Q: What does DFT (PBE) give for In6P5As in P1?
A: The calculated maximum gap around the Fermi energy is 0.219 eV and the calculated energy separation between the highest filled and lowest empty states is 0.219 eV.

Q: What does rev-vdW-DF2 give for KNbO$_2$S in P4mm?
A: The calculated maximum gap around the Fermi energy is 1.627 eV and the calculated energy separation between the highest filled and lowest empty states is 1.627 eV.

Q: What does DFT-LDA give for an antimony atom occupying a sulfur lattice site (SbS) (next to 1 Mo and 2 W) in WMoSSe$_3$ in Cm (1 out of 4)?
A: The calculated maximum gap around the Fermi energy is 0.579 eV and the calculated energy separation between the highest filled and lowest empty states is 0.000 eV.

Q: What does HSE06@PBE give for GeSiO$_4$ in Cmmm?
A: The calculated maximum gap around the Fermi energy is 4.648 eV and the calculated energy separation between the highest filled and lowest empty states is 4.648 eV.

Q: What does r2SCAN0 give for a neutral missing oxygen atom (VO) (site 3 of 4) in SnGeHf$_2$O$_8$ in Cmm2 (periodic cell with 24 atoms)?
A: The calculated maximum gap around the Fermi energy is 3.307 eV and the calculated energy separation between the highest filled and lowest empty states is 3.307 eV.

Q: What does AM05 give for an aluminum atom occupying a carbon lattice site (AlC) in bütschliite K$_2$CaC$_2$O$_6$ (25% Al substitution) (remark: doubtful: the moment doesn't fit the electron count, so bands are partly filled on this k-mesh)?
A: The calculated maximum gap around the Fermi energy is 3.920 eV and the calculated energy separation between the highest filled and lowest empty states is 0.000 eV.

Experiment gives undoped B6P (R-3m) a band gap of 3.3 eV (300 K, indirect).
Task: estimate the r2SCAN0 result for a neutral boron-on-phosphorus antisite (BP) in B$_6$P in R$\bar{3}$m (periodic cell with 28 atoms) (remark: doubtful: a missing or small moment may come from starting with too little spin, or none).
Answer: calculated maximum gap around the Fermi energy 3.122 eV, total spin moment per cell 0.000 Bohr magnetons and maximum spin magnetic moment on a single atom 0.000 Bohr magnetons

Q: What does PBE+D3(BJ) give for a phosphorus atom occupying a sulfur lattice site (PS) (site 5 of 5) in W$_3$MoS$_5$Se$_3$ in Cm (20% P substitution)?
A: The calculated maximum gap around the Fermi energy is 0.263 eV and the calculated energy separation between the highest filled and lowest empty states is 0.000 eV.

Task: estimate the rSCAN result for SiGe5N8 in Pm.
Answer: calculated maximum gap around the Fermi energy 3.002 eV and calculated energy separation between the highest filled and lowest empty states 3.002 eV

Task: estimate the DFT (PBEsol) result for a nitrogen atom occupying a carbon lattice site (NC) (site 2 of 8) in GeSi$_7$C$_8$ in R3m (12.5% N substitution).
Answer: calculated maximum gap around the Fermi energy 0.722 eV and calculated energy separation between the highest filled and lowest empty states 0.000 eV

Experiment gives undoped BaZrO3 (cubic perovskite, Pm-3m) a band gap of 5.3 eV.
Task: estimate the DFT-LDA result for a nickel atom occupying a zirconium lattice site (NiZr) in cubic BaZrO$_3$ in Pm$\bar{3}$m (1 out of 7).
Answer: calculated maximum gap around the Fermi energy 1.945 eV and calculated energy separation between the highest filled and lowest empty states 1.334 eV

Task: estimate the r2SCANh result for O3-type NaCoO$_2$.
Answer: calculated maximum gap around the Fermi energy 3.277 eV and calculated energy separation between the highest filled and lowest empty states 3.277 eV

In experiments on SiO2 (phase not stated), the band gap is 9.0 eV (300 K).
Q: What does PBE0 give for alpha-cristobalite SiO$_2$ in P4$_3$2$_1$2?
A: The calculated maximum gap around the Fermi energy is 8.098 eV and the calculated energy separation between the highest filled and lowest empty states is 8.098 eV.

Q: What does HSE06@PBE give for a neutral indium-on-aluminum antisite (InAl) in In$_2$GaAlO$_6$ in R3 (periodic cell with 40 atoms)?
A: The calculated maximum gap around the Fermi energy is 3.686 eV and the calculated energy separation between the highest filled and lowest empty states is 3.686 eV.

Q: What does DFT (PBEsol) give for a nitrogen atom occupying a sulfur lattice site (NS) (site 1 of 4) in Cd$_5$S$_4$Se in Cm (1 out of 12)?
A: The calculated maximum gap around the Fermi energy is 0.596 eV and the calculated energy separation between the highest filled and lowest empty states is 0.000 eV.

Task: estimate the DFT-LDA result for a germanium atom occupying an aluminum lattice site (GeAl) (site 2 of 4) in Al$_7$P$_3$As$_4$ in C2 (1 out of 14).
Answer: calculated maximum gap around the Fermi energy 1.273 eV and calculated energy separation between the highest filled and lowest empty states 0.000 eV

Q: What does DFT (PBE) give for an atomically thin sheet of GaTe?
A: The calculated maximum gap around the Fermi energy is 1.528 eV and the calculated energy separation between the highest filled and lowest empty states is 1.528 eV.

Q: What does PBE+D3(BJ) give for an indium atom occupying a zinc lattice site (InZn) (site 2 of 2) in MgCdZn$_2$S$_4$ in R3m (1 out of 8)?
A: The calculated maximum gap around the Fermi energy is 1.330 eV and the calculated energy separation between the highest filled and lowest empty states is 0.000 eV.

Task: estimate the HSE06@PBE result for GeSi$_2$O$_6$ in C2.
Answer: calculated maximum gap around the Fermi energy 6.482 eV and calculated energy separation between the highest filled and lowest empty states 6.482 eV

Task: estimate the HSEsol result for Bi2Al4O9 in Pbam.
Answer: calculated maximum gap around the Fermi energy 3.941 eV and calculated energy separation between the highest filled and lowest empty states 3.941 eV

As measured, undoped CuAlS2 (I-42d) has a band gap of 3.49 eV (300 K, optical).
Q: What does DFT-LDA give for the neutral oxygen interstitial (O$_\text{i}$) in chalcopyrite CuAlS$_2$ (periodic cell with 32 atoms)?
A: The calculated maximum gap around the Fermi energy is 1.493 eV and the calculated energy separation between the highest filled and lowest empty states is 1.493 eV.

As measured, undoped HfSiO4 (amorphous) has a band gap of 6.0 eV.
Task: estimate the DFT-LDA result for a germanium atom occupying a silicon lattice site (GeSi) in HfSiO$_4$ in F$\bar{4}$3m (1 out of 4).
Answer: calculated maximum gap around the Fermi energy 4.820 eV and calculated energy separation between the highest filled and lowest empty states 4.820 eV

Q: What does r2SCAN+rVV10 give for Ga$_8$Se$_5$S$_3$ in P3m1?
A: The calculated maximum gap around the Fermi energy is 1.576 eV and the calculated energy separation between the highest filled and lowest empty states is 1.576 eV.

Q: What does HSE06@PBE give for a neutral missing oxygen atom (VO) (next to 6 Mg) in Mg$_3$ZnO$_4$ in Pm$\bar{3}$m (periodic cell with 32 atoms)?
A: The calculated maximum gap around the Fermi energy is 2.363 eV and the calculated energy separation between the highest filled and lowest empty states is 2.363 eV.